DFT results

crystal	space group	system	experiment	functional	result
NaCl-type HgO	-	at 4 GPa	HgO (montroydite, orthorhombic, Pnma) at ambient pressure: density 11.14 g/cm³	DFT (r2SCAN)	a 4.831 Å; density ρ 12.76 g/cc; average nearest-neighbour interatomic distance 2.415 Å; shortest bond length from Hg to its first coordination sphere 2.415 Å; d<sub>max</sub> from Hg to its first coordination shell 2.415 Å; ΔV/V<sub>0</sub> -2.711 %
AsSnTe<sub>3</sub>	P2<sub>1</sub>/m	-	-	DFT (r2SCAN)	a 7.557 Å; lattice parameter b 4.089 Å; length of lattice vector c 10.74 Å; density ρ 5.945 g/cc; average nearest-neighbour interatomic distance 2.851 Å; β angle of the conventional unit cell 103.9 °
B<sub>2</sub>Mn	P6/mmm	-	a = 3.007, c = 3.037 Å (AlB2 type), density 5.3 g/cm³	DFT (PBEsol)	a 2.987 Å; length of lattice vector c 2.881 Å; density ρ 5.710 g/cc; average nearest-neighbour interatomic distance 1.899 Å; shortest bond length from Mn to its first coordination sphere 2.247 Å; d<sub>max</sub> from Mn to its first coordination shell 2.247 Å
AlN<sub>6</sub>W<sub>5</sub>	P3m1	-	-	DFT (r2SCAN)	a 2.936 Å; length of lattice vector c 18.48 Å; density ρ 12.40 g/cc; average nearest-neighbour interatomic distance 1.946 Å
Ca<sub>2</sub>SrTe<sub>3</sub>	P-3m1	-	-	DFT (r2SCAN)	a 4.593 Å; length of lattice vector c 11.26 Å; density ρ 4.445 g/cc; average nearest-neighbour interatomic distance 3.229 Å
ZrTe	P-6m2	-1.2% uniaxial strain along [11-20]	unstrained ZrTe (P-6m2): a = 3.76, c = 3.86 Å (diffraction)	DFT (r2SCAN)	a 3.805 Å; length of lattice vector c 3.881 Å; density ρ 7.524 g/cc; average nearest-neighbour interatomic distance 2.923 Å; shortest bond length from Zr to its first coordination sphere 2.923 Å; d<sub>max</sub> from Zr to its first coordination shell 2.930 Å
CdVF6	Fm-3m	spins ferromagnetic	-	DFT (PBEsol)	a 8.098 Å; density ρ 3.469 g/cc; average nearest-neighbour interatomic distance 1.887 Å
orthorhombic C<sub>2</sub>Cr<sub>3</sub>	-	at 1.5 GPa	C2Cr3 (Pnma): a = 5.553 Å (on the paper's own axes); C2Cr3 (orthorhombic, Pnma) at ambient pressure: density 6.66 g/cm³	DFT (r2SCAN)	a 5.431 Å; lattice parameter b 2.783 Å; length of lattice vector c 11.37 Å; density ρ 6.960 g/cc; average nearest-neighbour interatomic distance 1.999 Å; shortest bond length from Cr to its first coordination sphere 1.984 Å
AsLa<sub>3</sub>S<sub>3</sub>	P2<sub>1</sub>/m	-	-	hybrid DFT (HSE06)	a 8.146 Å; lattice parameter b 4.336 Å; length of lattice vector c 11.68 Å; density ρ 4.814 g/cc; average nearest-neighbour interatomic distance 2.848 Å; β angle of the conventional unit cell 100.5 °
CaGe<sub>2</sub>O<sub>5</sub>	P-1	+2% isotropic strain within the (010) plane	CaGe2O5 (P-1): c = 6.862 Å (powder X-ray diffraction, on the paper's own axes); unstrained CaGe2O5 (phase not stated): density 4.86 g/cm³	hybrid DFT (HSE06)	a 5.563 Å; lattice parameter b 5.490 Å; length of lattice vector c 7.039 Å; density ρ 4.681 g/cc; average nearest-neighbour interatomic distance 1.846 Å; shortest bond length from Ca to its first coordination sphere 2.301 Å
Mo<sub>3</sub>Ta<sub>5</sub>	P4/mmm	-	-	DFT (r2SCAN)	a 3.232 Å; length of lattice vector c 13.00 Å; density ρ 14.58 g/cc; average nearest-neighbour interatomic distance 2.766 Å
Cs<sub>2</sub>ScSe<sub>4</sub>Y	P-3m1	+3.6% isotropic strain within the (11-20) plane	-	hybrid DFT (HSE06)	a 4.239 Å; length of lattice vector c 17.15 Å; density ρ 4.582 g/cc; average nearest-neighbour interatomic distance 3.037 Å; shortest bond length from Sc to its first coordination sphere 2.783 Å; d<sub>max</sub> from Sc to its first coordination shell 2.869 Å
HfSe<sub>2</sub>Te<sub>2</sub>Zr	P-3m1	-	-	r²SCAN+rVV10	a 3.878 Å; length of lattice vector c 26.05 Å; density ρ 6.682 g/cc; average nearest-neighbour interatomic distance 2.751 Å
C<sub>3</sub>Mo<sub>4</sub>Ta<sub>2</sub>	C2/m	C2/m ordering, 50% unlike pairs	-	DFT (r2SCAN)	a 10.86 Å; lattice parameter b 3.080 Å; length of lattice vector c 7.131 Å; density ρ 11.13 g/cc; average nearest-neighbour interatomic distance 2.125 Å; β angle of the conventional unit cell 102.0 °
Sb	Im-3m	at 2 GPa	Sb (α, R-3m) at ambient pressure: density 6684 kg/m³ (293 K)	DFT (r2SCAN)	a 3.737 Å; density ρ 7.746 g/cc; average nearest-neighbour interatomic distance 3.237 Å; shortest bond length from Sb to its first coordination sphere 3.237 Å; d<sub>max</sub> from Sb to its first coordination shell 3.237 Å; ΔV/V<sub>0</sub> -2.798 %
In<sub>2</sub>O<sub>7</sub>Ti<sub>2</sub>	C2/m	+1% isotropic strain within the (001) plane	-	hybrid DFT (HSE06)	a 6.536 Å; lattice parameter b 9.172 Å; length of lattice vector c 5.158 Å; density ρ 4.790 g/cc; average nearest-neighbour interatomic distance 1.881 Å; shortest bond length from Ti to its first coordination sphere 1.797 Å